Calculated properties

MACE-MPA-0 (machine-learned potential) run on BAl6As6Sb [R3m] finished: bulk modulus = 77 GPa
v2-sregTM run on LaTi2BiO6 [I4mm] finished: calculated band gap = 0.00 eV
HSE06 run on Au4CuSn4 [I-42m] finished: calculated band gap = 0.00 eV
rev-vdW-DF2 run on AsFI2 [Cm] (remark: doubtful) finished: lattice constant b = 13.77 Å
HSE06 run on Mn3NiS6 [R-3] (remark: doubtful) finished: net magnetic moment = 0.90 μB per atom
WC run on PdNi2Si2 [I4/mmm] finished: density of states within about 0.2 eV of the Fermi level = 0.609 states/eV per atom
PBEsol run on WRu5Al4 [P4/mmm] finished: bulk modulus = 235 GPa
PET-OMat-S (machine-learned potential) run on TiRhCu2Ni2 [Imm2] finished: bulk modulus = 185 GPa
PBEsol run on Ni3AgCu4 [P2/m] finished: mean distance from the Ni site to its 12 nearest neighbours = 2.546 Å
r2SCAN+D3(BJ) run on TaNbSe [I4mm] finished: density of states within about 0.4 eV of the Fermi level = 0.547 states/eV per atom, energy relative to the P4mm order with 54% unlike pairs = -18.09 meV/atom
PBEsol run on Cd6SnS3Se4 [Cm], +2% biaxial strain in the (001) plane, other dimensions held finished: density of states within about 0.4 eV of the Fermi level = 0.086 states/eV per atom, energy relative to the unstrained cell = 7.660 meV/atom, mean in-plane stress, positive in tension = 2.972 GPa
HSE06 run on chalcopyrite ZnSnAs2, +1.6% uniaxial strain along [110] finished: calculated smallest direct gap = 0.612 eV, energy relative to the unstrained cell = 1.807 meV/atom, uniaxial stress, positive in tension = 1.458 GPa [experiment: unstrained ZnSnAs2 (I-42d): band gap 0.7 eV (polycrystal, thermal gap from Arrhenius slope of high-temperature conductivity)]
PBEsol run on CaBi2ZrO6 [P-6m2] finished: formation energy = -2.10 eV per atom
r2SCAN run on Cd2HgZn2Te5 [R3m], R3m order with 30% unlike pairs finished: calculated band gap = 0.69 eV
PBEsol run on BaAgCuPb2 [P4/nmm] finished: density of states within about 0.2 eV of the Fermi level = 0.499 states/eV per atom
LDA run on Cd4Hf3SnO12 [P-1] finished: calculated smallest direct gap = 2.065 eV
rVV10 run on C6H6In2F2O4 [P-1], at 2 GPa finished: volume = 10.2 Å³ per atom
LDA run on Ni2AuCuSn4 [P-3m1] finished: volume = 17.9 Å³ per atom
LDA run on La4Li4SiGe3 [C2], on the lattice of La4Zn4SiGe3 finished: density of states within about 0.4 eV of the Fermi level = 0.872 states/eV per atom
r2SCAN+SOC run on CoGaAl [P4_2/mmc] finished: calculated band gap = 0.00 eV
PBEsol run on Ti2CdI4 [C2/m] finished: mean distance from the I site to its 3 nearest neighbours = 2.815 Å
optB88-vdW run on InSeBr [P3m1] finished: calculated smallest direct gap = 1.446 eV
SCAN run on AuVO3 [R-3] finished: calculated smallest direct gap = 0.563 eV
rVV10 run on α-O [C2/m] finished: mean electron effective mass = 2.38 electron masses
PET-OMAD-S (machine-learned potential) run on MoWPt4Si6 [Pm] finished: volume = 14.6 Å³ per atom
PBEsol run on RbTe [P-62m], at 2 GPa finished: volume = 40.9 Å³ per atom
rVV10 run on SiP4Se7 [P-3m1] finished: lowest optical phonon at the zone centre (negative if imaginary) = -137.6 cm⁻¹
TM run on CuInGe2O6 [R3] (remark: doubtful: it includes the strain energy of another functional's geometry) finished: formation energy = -1.51 eV per atom
HSE06 run on LiAgGa2Se4 [I-4] finished: volume = 24.3 Å³ per atom
HSE06 run on YPt7 [Fm-3m] (remark: doubtful) finished: density of states within about 0.2 eV of the Fermi level = 0.714 states/eV per atom
r2SCAN run on Al7P3As3Sb [Imm2] finished: formation energy = -0.60 eV per atom
TPSS run on Au3AsS4 [Pmn2_1] (remark: doubtful: the gap is so narrow that the bands may be inverted) finished: hole mass (harmonic mean over directions) = 0.448 m_e